Calculated properties

Crystal	Symmetry	Case	experiment	Method	Calculated band gap [eV]
hexagonal diamond silicon	-	[11-20] axis strained uniaxially by +1%	unstrained Si (4-layer polytype, P63/mmc): band gap 1.2 eV (optical transmission)	GW (G₀W₀@PBE)	0.82
3C-silicon carbide	-	pressure: 10 GPa	SiC (3C, F-43m) at ambient pressure: band gap 2.2 eV (298 K)	SCAN	1.68
ordered Mg0.5Zn0.5O	P4/mmm	-	Mg0.5Zn0.5O (alloy): band gap 4.5 eV (film, metastable solid solution)	GW (G₀W₀@PBE)	3.37
Ta	Im-3m	-0.5% biaxial strain in the (001) plane	unstrained Ta (Im-3m): band gap 0 eV (a metal, no gap)	DFT (PBE)	0.00
lead metaantimonate	P-31m	pressure: 6 GPa	PbSb2O6 (P-31m) at ambient pressure: band gap 3.54 eV (powder, UV-vis diffuse reflectance)	hybrid DFT (HSE06)	3.00
antifluorite sodium telluride	-	-	-	HSE06@PBE	2.82
AlAsBN	R3m	-	-	revPBE	0.40
gallium(III) nitride	-	-	band gap 3.4 eV (bulk)	DFT (r2SCAN)	2.51
gallium(III) arsenide	-	-	band gap 1.42 eV (zincblende, 300 K, spectroscopic ellipsometry)	HSE06@PBE	1.13
zirconium monosulfide	P4/nmm	applied [100]–[001] shear of +2.25%	unstrained ZrS (NaCl type, Fm-3m): band gap 0 eV (a metal, no gap)	DFT (PBEsol)	0.00
ordered Ge0.5Si0.5C	R3m	+2.4% isotropic strain within the (0001) plane	-	PBE0@PBE	1.96
ordered Hg0.5Cd0.5Se	R3m	-	-	mBJ	0.79